DFT results

DFT (LDA) predicts that cubic Ta₃Al in Pm3̄n, no. 223 has a D(E) averaged from about 0.2 eV below to about 0.2 eV above EF of 1.309 states/eV per atom. SevenNet-0 (machine-learned potential) predicts that rhombohedral MgZn₄O₅ in R3m, no. 160 has a formation enthalpy of -1.7 eV/atom. DFT-r2SCAN predicts that orthorhombic Ba₂SrHf₃O₉ in Cmmm, no. 65 (under 5 GPa) has a lattice parameter a of 5.812 angstrom, a lattice parameter b of 17.42 angstrom, a c-axis lattice parameter of 4.107 angstrom, a calculated density of 8.320 g/cc, a mean distance to the closest neighbouring atom of 2.217 angstrom and an average Hf-site bond length (6 nearest neighbors) of 2.054 angstrom. DFT-PBEsol gives Ga2AsP in Cm (+1% uniaxial strain along [001]) a harmonic mean of the directional hole effective masses of 0.170 m0, an E_strained − E_unstrained of 0.982 meV per atom and a longitudinal stress in uniaxial tension (+) or compression (−) of 1.577 GPa. DFT-PBEsol predicts that orthorhombic Hf₂ZrTiO₈ in Cmmm, no. 65 has a formation enthalpy of -3.4 eV/atom. DFT-r2SCAN predicts that trigonal lanthanum yttrium oxide (LaYO₃) in P3m1, no. 156 (+3% biaxial strain parallel to (101̄0)) has a cell volume per atom of 15 A^3/atom. PET-OMAD-S (machine-learned potential) predicts that tetragonal ZrAgZnC₂ in I4̄m2, no. 119 (-1.6% biaxial strain parallel to (001)) has a cell volume per atom of 18 A^3/atom. SevenNet-l3i5+D3(BJ) (machine-learned potential) gives perovskite cadmium metastannate a formation enthalpy of -1.5 eV/atom. DFT-PBE predicts that cubic ReMn₂Sn in Fm3̄m, no. 225 (remark: doubtful) has a calculated density of 12.37 g/cc, a mean distance to the closest neighbouring atom of 2.625 angstrom, a lattice parameter a of 6.062 angstrom and an average Re-site bond length (8 nearest neighbors) of 2.625 angstrom. Measurements on MgS (Fm-3m) find a volume of 17.61 Å³/atom (diffraction). MACE-MPA-0 (machine-learned potential) gives MgS in P63mc a cell volume per atom of 23 A^3/atom. DFT-PBE gives tetragonal MgZn₃O₄ in I4̄2m, no. 121 (+1.5% biaxial (001) strain at constant perpendicular cell length) a mean distance to the closest neighbouring atom of 2.013 angstrom, a shortest Zn–X distance (X in the first shell) of 2.026 angstrom and a largest Zn–ligand distance in the first coordination shell of 2.026 angstrom. DFT-PBEsol predicts that rhombohedral CoNi₃Sn₄ in R3, no. 146 has a cell volume per atom of 16 A^3/atom.